According to DFT-PBEsol, Fe4ZnGaN2 in P-6m2 (remark: doubtful: it relaxed to a cell whose proportions differ from the given one's by over 8%) has a net magnetic moment of 0.3 μB/atom. According to DFT-r2SCAN, antimony trisulfide in Fddd has a volume of 27 Å³/atom. Experimentally, Sb2S3 (Pnma) has a volume of 24.25 Å³/atom (diffraction). According to HISS, ZrVS4 in P-3m1 has a net magnetic moment of 0.2 μB/atom. According to DFT-r2SCAN, Ca2LaInSi in I4mm (-0.5% biaxial strain in the (001) plane) has a strain normal to the (001) plane of 0.275 %. According to DFT-r2SCAN, Mg3P2O8 in Cmce (+2% biaxial strain in the (001) plane) has a volume of 10 Å³/atom. In experiments on unstrained Mg3P2O8 (P21/c), the volume is 12.24 Å³/atom (296 K, diffraction). At the HISS level, Co3RuAg6Cu6 in Pm (+0.5% uniaxial strain along [100]) shows a net magnetic moment of 0.5 μB/atom. According to DFT-PBEsol, Sr2ZnPBi in P2_1/m (remark: without LO-TO splitting) has a highest zone-center phonon frequency of 363 cm-1. At the HSE12 level, TaMo15 in Pm-3m (+1% biaxial strain in the (001) plane) shows a theoretical band gap of 0.0 eV. At the DFT-PBEsol level, HfTa2Mn3 in P4/mmm shows a lattice constant a of 3.054 Å, a lattice constant c of 9.212 Å, a density of 13.63 g/cm³ and a mean distance to the nearest neighbour of 2.628 Å. At the BEEF-vdW level, BeHg3TeS3 in Amm2 shows a volume of 26 Å³/atom. According to DFT (LDA), Sn5SiC4 in R3m (at 8 GPa) has a theoretical band gap of 0.0 eV. At the DFT-r2SCAN level, MgSnBi2 in I-42d shows a formation energy of -0.1 eV/atom. According to DFT-PBEsol, Cr3Al4 in I4/mmm (-1.6% biaxial strain in the (001) plane) has a volume of 13 Å³/atom. According to TM, NbSn2Se6 in C2/m has a theoretical band gap of 0.0 eV. At the DFT-HSE06 level, GeSb4Se7 in P-3m1 (+1.5% uniaxial strain along [1-100]) shows a theoretical smallest direct gap of 0.343 eV. According to MS2, W3S2Te4 in P3m1 (at 4.5 GPa) has a theoretical band gap of 0.0 eV.